First-principles data

the (100) HfNi2Si2 surface [I4/mmm] (slab thickness = 7.4 Å) was studied in WC, where its work function equals 4.74 eV.
Within PBE, the (101) surface of BaMn2P2 [I4/mmm] (3.6 Å film) is found to have a surface energy of 1.11 J/m2.
Within r²SCAN, a neutral Sn vacancy in half-Heusler TiPtSn [F-43m] (24-atom cell) is found to have a mean outward shift of the defect site's first shell of neighbours of 0.006 Å and a largest shift of a host atom of 0.025 Å.
Nb4CrN5 [I4/mmm] was studied in vdW-DF-cx (remark: not the ground state; doubtful: it includes the strain energy of another functional's geometry), where its formation energy equals -1.28 eV/atom.
Neutral Ge_i in Sn2Si4CGe5 [P1] (24-atom supercell, elemental reference states) was studied in PET-OMAD-S (machine-learned potential), where its formation energy equals 2.65 eV.
Within LDA, Li_Au in CaAu2Cd [Fm-3m] (1 in every 16 substituted) is found to have a density of states within about 0.4 eV of the Fermi level of 0.381 states/eV per atom.
Within LDA, the (100) LaCoSi surface [P4/nmm] (slab thickness = 8.0 Å) (remark: doubtful: it includes the strain energy of another functional's geometry) is found to have a surface energy of 1.41 J/m2.
the (111) Ni surface (slab thickness = 17.8 Å) was studied in LDA (remark: doubtful), where its net magnetic moment equals 0.58 μB/atom.
A nanosheet of W2Mo2S5Se3 [Cm] (1 monolayer) was studied in SevenNet-0+D3(BJ) (machine-learned potential), where its cleavage energy equals 0.53 J/m2.
In the lab, Ge2SSe (alloy, Pnma) shows an ionisation energy of 5.6 eV (XPS). A sheet of Ge2SSe [P21/m] (1 layer) was studied in LDA, where its ionization energy equals 4.87 eV.
Within LDA, Mg14HfSn [Amm2] is found to have a density of states within about 0.4 eV of the Fermi level of 0.476 states/eV per atom.
Within PBEsol, In4PSbAs2 [Pmm2] is found to have a mean distance from As to its 4 nearest neighbours of 2.647 Å.
The (11-20) surface of delafossite CuInO2 [R-3m] (9.9 Å film) was studied in PET-MAD-S 1.6 (machine-learned potential), where its surface energy equals 1.06 J/m2.
When Ti (P63/mmc) is measured, the volume is 17.64 Å³/atom (diffraction). alpha-Ti was studied in PET-OMat-S (machine-learned potential), where its volume equals 17.3 Å³/atom.
A neutral O interstitial in delta-Pd2Al3 [P-3m1] (30-atom cell) was studied in r²SCAN, where its density of states within about 0.4 eV of the Fermi level equals 0.217 states/eV per atom.
Within PBEsol, the (11-20) AgCuGa2O4 surface [P-6m2] (slab thickness = 4.5 Å) is found to have a calculated smallest direct gap of 0.467 eV.
CoNiGe2Si2 [R3m] was studied in PBEsol, where its density of states within about 0.4 eV of the Fermi level equals 0.258 states/eV per atom.
Within PBE, the (010) Ge2N2O surface [Cmc2_1] (slab thickness = 8.8 Å) is found to have a calculated band gap of 1.65 eV.
Experiment gives AlAs (F-43m) an electronic permittivity of 8.16. wurtzite AlAs was studied in PBE, where its mean electronic relative permittivity equals 9.464.
Within LDA, the (100) surface of tetragonal InTe [I4/mcm] (8.6 Å film) (remark: doubtful: it includes the strain energy of another functional's geometry) is found to have a surface energy of 0.25 J/m2.
MnFeNi [I4mm] was studied in PET-OMat-S (machine-learned potential) (remark: not the ground state), where its elastic constant C44 equals 101.4 GPa.
Within r²SCAN, WMoSe2Te2 [P-6m2] is found to have a calculated widest gap near the Fermi level of 0.820 eV and a calculated gap between filled and empty levels of 0.820 eV.
Within PET-OMat-S (machine-learned potential), the (100) ε-Cu3Sn surface [Pmmn] (slab thickness = 8.5 Å) is found to have a surface energy of 0.96 J/m2.
MoW2O9 [P-3m1] was studied in PBEsol (remark: doubtful: the gap is so narrow that the bands may be inverted), where its mean electron effective mass equals 0.22 m_e.